[SCAN] α-manganese sulfate: length of lattice vector a = 5.265 angstrom, b = 8.027 angstrom, lattice parameter c = 6.778 angstrom [experimental value: a = 5.267, b = 8.046, c = 6.848 Å (diffraction, on the paper's own axes)]
[DFT (PBE)] rock-salt MgS [Fm-3m]: length of lattice vector a = 5.230 angstrom [experimental value: a = 5.2 Å (cubic, 298 K)]
[vdW-DF3-opt2] orthorhombic thallium tetrathiophosphate [Pnma]: length of lattice vector a = 8.773 angstrom, b = 10.776 angstrom, lattice parameter c = 9.015 angstrom [experimental value: a = 8.733, b = 10.849, c = 8.959 Å (diffraction, on the paper's own axes)]
[revTPSS] trigonal magnesium bromide [P-3m1] (remark: it relaxed far from the starting structure): length of lattice vector a = 3.852 angstrom, lattice parameter c = 7.923 angstrom [experimental value: a = 3.81, c = 6.26 Å (powder X-ray diffraction)]
[vdW-DF-cx] rhombohedral RbTbSe2 [R-3m]: length of lattice vector a = 4.190 angstrom, lattice parameter c = 23.700 angstrom [experimental value: a = 4.22, c = 23.631 Å (153 K, X-ray diffraction)]
[BLYP] tetragonal thallium selenoiodide [P4/mnc] (remark: it relaxed far from the starting structure): length of lattice vector a = 10.361 angstrom, lattice parameter c = 10.398 angstrom [experimental value: a = 9.18, c = 9.68 Å]
[r2SCAN meta-GGA] skutterudite LaOs4Sb12: length of lattice vector a = 9.371 angstrom [experimental value: a = 9.303 Å (filled skutterudite)]
[HSE06 hybrid DFT] B2 ScRh [Pm-3m]: length of lattice vector a = 3.205 angstrom [experimental value: a = 3.206 Å (CsCl type)]
[r2SCANh] ZnCo2O4 [Fd-3m]: length of lattice vector a = 8.038 angstrom [experimental value: a = 8.124 Å (spinel)]
[r2SCAN meta-GGA] orthorhombic BaI2 [Pnma]: length of lattice vector a = 8.976 angstrom, b = 5.360 angstrom, lattice parameter c = 10.778 angstrom [experimental value: a = 8.922, b = 5.304, c = 10.695 Å (quoted from Brackett et al., on the paper's own axes)]
[r2SCAN+D4] monoclinic CsCdInTe3 [C2/c]: length of lattice vector a = 12.653 angstrom, b = 12.653 angstrom, lattice parameter c = 24.606 angstrom, beta = 97.39 °
[revTPSS] body-centered tetragonal indium: length of lattice vector a = 3.171 angstrom, lattice parameter c = 4.994 angstrom [experimental value: a = 3.25, c = 4.95 Å (A6, body-centred tetragonal cell)]
[HSE06 hybrid DFT] brunogeierite (iron orthogermanate): length of lattice vector a = 8.421 angstrom [experimental value: a = 8.413 Å (diffraction)]
[r2SCAN+D3] cubic barium hexaboride [Pm-3m]: length of lattice vector a = 4.253 angstrom [experimental value: a = 4.27 Å (cP7)]
[r2SCAN+rVV10] cubic zirconium dodecaboride [Fm-3m]: length of lattice vector a = 7.387 angstrom [experimental value: a = 7.412 Å (powder X-ray diffraction)]
[PBE0] parawollastonite-type cadmium metasilicate: length of lattice vector a = 6.987 angstrom, b = 7.284 angstrom, lattice parameter c = 15.148 angstrom, beta = 95.08 ° [experimental value: a = 6.946, b = 7.256, c = 15.07 Å (on the paper's own axes)]
[revPBE+D3] TlBiS2 [R-3m]: length of lattice vector a = 4.076 angstrom, lattice parameter c = 22.097 angstrom [experimental value: a = 4.15 Å (rhombohedral)]
[MS2] Ni31Si12 [P321]: length of lattice vector a = 6.589 angstrom, lattice parameter c = 12.108 angstrom [experimental value: a = 6.671 Å (trigonal P321, diffraction)]
[MS2] IrSn2 [Fm-3m]: length of lattice vector a = 6.382 angstrom [experimental value: a = 6.34 Å (cF12)]
[r2SCANh] Fe4O5 [Cmcm]: length of lattice vector a = 2.847 angstrom, b = 9.824 angstrom, lattice parameter c = 12.553 angstrom [experimental value: a = 2.896, b = 9.822, c = 12.581 Å (diffraction, on the paper's own axes)]
[revPBE] monoclinic CsBiGeS4 [P21/c]: length of lattice vector a = 6.911 angstrom, b = 7.415 angstrom, lattice parameter c = 20.083 angstrom, beta = 111.78 °
[DFT-LDA] γ-copper(I) iodide [F-43m]: length of lattice vector a = 5.864 angstrom [experimental value: a = 6.088 Å]
[r2SCAN meta-GGA] orthoferrite SmFeO3 [Pnma]: length of lattice vector a = 5.621 angstrom, b = 7.695 angstrom, lattice parameter c = 5.375 angstrom [experimental value: a = 5.595, b = 7.707, c = 5.399 Å (powder XRD, on the paper's own axes)]
[revPBE] orthorhombic CsBi3Se5 [Pnma]: length of lattice vector a = 23.789 angstrom, b = 4.273 angstrom, lattice parameter c = 12.707 angstrom [experimental value: a = 22.74, b = 4.171, c = 12.472 Å (293 K, diffraction, on the paper's own axes)]